| crystal | symmetry | system | method | remark | calculated E_gap [eV] | expt. |
|---|---|---|---|---|---|---|
| wurtzite indium antimonide | P63mc | +0.75% shear deformation between [1-100] and [11-20] | PBE+D3(BJ) | - | 0.0 | unstrained InSb (zinc blende, F-43m): band gap = 0.24 eV |
| AlBiFe2O6 | R3 | same cell size and shape as ScBiFe2O6 | DFT-PBE | doubtful | 0.7 | - |
| LaScGa2O6 | P4/mmm | - | DFT-PBEsol | - | 1.8 | - |
| NaSnP | P4/nmm | on the lattice of NaZnP | DFT-HSE06 | - | 0.0 | unstrained NaSnP (P63mc): optical gap = 0.95 eV (from a Tauc plot for an indirect gap, at an unstated temperature, by diffuse reflectance) |
| ordered In0.5Ga0.5P0.5As0.5 | R3m | under biaxial strain of -1% in the (0001) plane | HSE06@PBE | - | 0.8 | - |
| TiSi2GeO8 | P-1 | at p = 8 GPa | PBE0 | - | 4.3 | - |
| Ge5C3 | R3m | at p = 2 GPa | DFT-PBEsol | - | 0.0 | - |
| ScTaO4 (scandium tantalate) | P21/c | under biaxial strain of -2.4% in the (001) plane | DFT-PBE | - | 3.9 | - |
| LaYO3 (lanthanum yttrium oxide) | P3m1 | under biaxial strain of +3% in the (0001) plane | GW (G₀W₀@PBE) | - | 5.4 | - |
| PbSnO2 | - | atomically thin sheet, uniaxial ε = -0.75% along the shortest lattice translation | DFT-HSE06 | doubtful: the step to a band edge, which was taken from another method's bands, may not hold here | 3.3 | - |
| Rh3Si2 | P-3m1 | +3% biaxial strain in the (10-10) plane, other dimensions held | DFT-PBE | - | 0.0 | - |
| wurtzite-derived zinc silicon nitride | - | at p = 5 GPa | DFT-PBEsol | - | 3.6 | - |